LAK predicts that NiBaF₄ in #36 (under uniaxial strain of +1.5% in the [100] direction, other dimensions fixed) has a magnetic moment of 0.33 Bohr magnetons per atom.

optB88-vdW gives NaAuTe in Cmcm (on the lattice of CuAuTe) a theoretical band gap E_g of 0.00 eV.

MACE-MPA-0 (machine-learned potential) predicts that Mn₃CrO₈ in #12 (-1.6% [001] uniaxial strain) has a cell volume per atom of 9.8 Å³ per atom.

GGA-PBEsol gives AlGa₃P₄ in #156 a harmonic average of the effective mass of holes over crystal directions of 0.286 mₑ.

RPBE gives SnGeSi₆ in #160 a formation energy from the elements of 0.08 eV/atom.

r2SCAN+rVV10 gives Hf3ZrO8 in Amm2 a conduction-band effective mass of 0.90 mₑ.

GGA-PBE predicts that rhombohedral TiBaO₃ (+3% equibiaxial strain in (0001)) has a cell volume per atom of 14.5 Å³ per atom. Experimentally, unstrained TiBaO3 (R3m) has a volume of 12.84 Å³/atom (diffraction).

GGA-PBEsol gives Co3Pd in C2/m (spins ferromagnetic) a magnetic moment of 1.36 Bohr magnetons per atom.

GGA-PBE gives Sr2LaNbO6 in P4/mmm a cell volume per atom of 16.4 Å³ per atom.

GGA-PBE gives chalcopyrite MgSiN2 in I-42d (-1.6% uniaxial strain along [001]) an a-axis length of 4.656 Å, a length of lattice vector c of 7.952 Å, a density of 3.098 g/cm3, a mean nearest-neighbour distance of 1.849 Å, a d_min(N–first shell) of 1.762 Å and a maximum first-shell N–neighbour separation r_max of 1.762 Å. Experiment gives unstrained MgSiN2 (Pna21) a density of 3140 kg/m³ (ceramic, 300 K).

RPBE predicts that Al₂GaInO₆ in #8 (remark: doubtful: it includes the strain energy of another functional's geometry) has a formation energy from the elements of -2.07 eV/atom.

RPBE predicts that GaAs in #194 has a cell volume per atom of 20.9 Å³ per atom. In the lab, GaAs (F-43m) shows a volume of 22.59 Å³/atom (diffraction).

WC gives Co₃Ta in #166 a density of states N(E) averaged over approximately E_F ± 0.4 eV of 1.120 states/eV per atom.

r2SCAN+D3(BJ) gives Al₂YLaO₆ in #121 (+2% equibiaxial strain in (100)) a cell volume per atom of 10.7 Å³ per atom.

GGA-PBEsol predicts that ZrCo2Sn in Fm-3m (on the lattice of TiCo2Sn) has a θ_D from the mean sound velocity of 453.0 K.

GGA-PBEsol predicts that AlGa₂InSb₄ in #25 (-0.75% equibiaxial strain in (100)) has an a-axis length of 4.426 Å, a b of 4.375 Å, a length of lattice vector c of 12.35 Å, a density of 5.337 g/cm3, a mean nearest-neighbour distance of 2.669 Å and a d_min(Sb–first shell) of 2.650 Å.